1. La3O4Br in P4/mmm: MACE-MPA-0 (machine-learned potential) formation energy -3.4 eV atom⁻¹
2. Ba2MgF6 in I4/mmm, under biaxial strain of +1.5% in the (001) plane, other dimensions fixed: PBEsol softest optical mode frequency at q = 0 (negative if unstable) 60.25 cm⁻¹, relative permittivity ε_r (electronic contribution, averaged over directions) 2.529, isotropically averaged refractive index n(λ → ∞) 1.590, n_e − n_o -0.015
3. LaRuSn3 in I4mm: r2SCAN ρ 7.867 g/cm³, average nearest-neighbor distance 2.729 angstrom, unit cell dimension a 4.767 angstrom, unit-cell parameter c 11.07 angstrom, avg. NN distance at the Ru site (5 neighbors) 2.576 angstrom
4. Ta2VCN2 in Pm: HSE06 formation energy -0.9 eV atom⁻¹
5. CaAg2GeS4 in I222: PBEsol formation energy -0.7 eV atom⁻¹
6. HgZn3SeTe3 in P3m1: PET-OMat-S (machine-learned potential) Voigt–Reuss–Hill shear modulus 17.90 GPa, Hill-averaged Young's modulus 46.89 GPa, C11 63.22 GPa, C12 30.35 GPa, C13 25.51 GPa, C33 81.77 GPa
7. LaRhAs in I41md: SevenNet-l3i5 (machine-learned potential) volume 22 Å³/atom; vs expt.: volume 21.84 Å³/atom (diffraction)
8. ordered In0.5Ga0.5P in R3m: r2SCAN softest optical mode frequency at q = 0 (negative if unstable) 48.26 cm⁻¹
9. nickel monoaluminide (NiAl) in P6/mmm: EAM (force field) softest optical mode frequency at q = 0 (negative if unstable) -151.5 cm⁻¹
10. MnNi2CuN in P4/mmm: HSE06 (remark: not the ground state) volume 11 Å³/atom
11. ScHfCuZn in P4mm: PBEsol formation energy -0.2 eV atom⁻¹
12. BaZnGa3 in I-4m2: PET-MAD-S 1.6 (machine-learned potential) C44 42.91 GPa, VRH Poisson's ratio 0.218, longitudinal sound speed in the polycrystalline material 3.903 km/s, transverse sound velocity v_t of the polycrystalline aggregate 2.343 km/s, θ_D^el 275.6 K